Computed values

triclinic Cd4Si3GeN8 (space group P1, #1)
functional: PBEsol
hole eff. mass (directional harmonic avg.): 1.053 m₀

orthorhombic BiGaAg3Ni3 (space group Pmm2, #25)
functional: PBE
density of states within about 0.2 eV of the Fermi energy: 0.577 states/eV per atom

rock-salt SnTe (space group Fm-3m), +0.75% biaxial strain in the (0001) plane
functional: PBEsol
cell volume per atom: 31 Å^3/atom
experiment: unstrained SnTe (Fm-3m): volume = 31.55 Å³/atom (diffraction)

rhombohedral In2Sc2Te3 (space group R-3m, #166)
functional: PBE+D3(BJ)
calculated energy gap: 0.0 eV

monoclinic Mo2NbTaS8 (space group Pm, #6), -3.6% uniaxial strain along [010], other dimensions held
functional: r2SCAN+D3(BJ)
density of states within about 0.4 eV of the Fermi energy: 0.465 states/eV per atom
strain energy: 18.09 meV per atom
applied uniaxial stress (σ > 0 for tension): -8.951 GPa

cubic beryllium carbide (space group Fm-3m, #225), +1.6% biaxial strain in the (110) plane
functional: r²SCAN
calculated smallest direct gap: 4.192 eV

GeSb2Se2Te2, two-dimensional (2D) nanosheet, +2.25% uniaxial strain along a shortest lattice vector, other dimensions held
functional: WC
remark: doubtful: the k-points may have missed a band edge, or a crossing of bands
conduction band minimum below the vacuum level: 5.4 eV

CuPt-ordered Ga2PAs (space group R3m, #160)
functional: r2SCAN+D3(BJ)
remark: without LO-TO splitting
maximum zone-center phonon frequency (no LO-TO splitting): 363 cm-1

cubic aluminum (space group Fm-3m, #225), at 4 GPa
functional: PBE
calculated energy gap: 0.0 eV
experiment: Al (Fm-3m) at ambient pressure: band gap = 0 eV (a metal, no gap)

orthorhombic TaZrHf2O8 (space group Pmm2, #25)
functional: PBEsol
mass per unit volume: 9.720 g/cm3
mean nearest-neighbour distance: 2.069 Å
unit-cell edge length a: 3.564 Å
lattice constant b: 3.567 Å
c: 10.18 Å
average distance from the Ta site to its 4 nearest neighbors: 2.048 Å

tetragonal AuY2O4 (space group I4/mmm, #139)
functional: SevenNet-l3i5 (machine-learned potential)
E_f: -2.4 eV atom⁻¹

InSbSe3 (space group R3m), at 8 GPa
functional: r²SCAN
cell volume per atom: 23 Å^3/atom